Computed values

r2SCAN meta-GGA gives ordered Sn0.5Ge0.5 in Pmna a volume per atom of 28.7 Å^3/atom.
PET-OMat-S (machine-learned potential) predicts that In2BAs3 in P3m1 has a volume per atom of 24.3 Å^3/atom.
DFT (PBEsol) predicts that Co2PdPt3Ni2 in Amm2 has a volume per atom of 12.8 Å^3/atom.
PET-OMat-S (machine-learned potential) predicts that Zr2RuFeSe2 in R3m has a volume per atom of 17.8 Å^3/atom.
DFT-LDA predicts that Na3BS3 in C2/c has a volume per atom of 19.3 Å^3/atom. Experiment gives it a volume of 20.90 Å³/atom (diffraction).
r2SCAN meta-GGA predicts that Cd2AlGa3S8 in C2 has a volume per atom of 22.8 Å^3/atom.
PET-OMat-S (machine-learned potential) gives IrRhAl2 in P4/mmm a volume per atom of 13.6 Å^3/atom.
MACE-MPA-0 (machine-learned potential) gives rock-salt LiH a volume per atom of 8.0 Å^3/atom. In experiments on LiH (Fm-3m), the volume is 8.45 Å³/atom (diffraction).
rigid-ion Morse (force field) gives TiGe2O6 in C222 a volume per atom of 17.8 Å^3/atom.
PET-OMAD-S (machine-learned potential) predicts that Na2AgSn in P63/mmc has a volume per atom of 25.5 Å^3/atom.
DFT (PBE) predicts that PtNiSi2 in Pmn2_1 has a volume per atom of 13.9 Å^3/atom.
EAM (force field) predicts that awaruite (Ni3Fe) has a volume per atom of 10.4 Å^3/atom. Experiment gives Ni3Fe (Pm-3m) a volume of 11.14 Å³/atom (diffraction).
MACE-MPA-0 (machine-learned potential) gives ferroelectric LiNbO3 a volume per atom of 11.2 Å^3/atom. When it is measured, the volume is 10.62 Å³/atom (293 K, diffraction).
DFT (PBE) gives TaNbMo2As8 in P1 a volume per atom of 17.8 Å^3/atom.
PBE+D3(BJ) gives InGaSe2 in P63mc a volume per atom of 26.9 Å^3/atom.
r2SCAN meta-GGA gives Al5P2As3 in R3m a volume per atom of 21.9 Å^3/atom.
DFT (PBE) predicts that WMoGe2Si2 in P1 has a volume per atom of 14.5 Å^3/atom.
MACE-MPA-0+D3(BJ) (machine-learned potential) gives chalcopyrite MgGeP2 a volume per atom of 21.6 Å^3/atom.
LDA+U gives CaCu2O3 in Pmmn a volume per atom of 11.4 Å^3/atom.
PET-MAD-S 1.6 (machine-learned potential) predicts that Li4Mg8Ga3Ag in Pm-3m has a volume per atom of 18.0 Å^3/atom.
DFT (PBEsol) predicts that ordered NiGe0.5Si0.5 in Pmc2_1 has a volume per atom of 12.5 Å^3/atom.
PET-OMat-S (machine-learned potential) predicts that TiNbO4 in Cmmm has a volume per atom of 11.5 Å^3/atom.
MACE-MPA-0 (machine-learned potential) predicts that Ba2TiNbO6 in P4/mmm has a volume per atom of 13.8 Å^3/atom.
PET-MAD-S 1.6+D3(BJ) (machine-learned potential) gives GaN a volume per atom of 11.3 Å^3/atom. When it is measured, the volume is 11.52 Å³/atom (diffraction).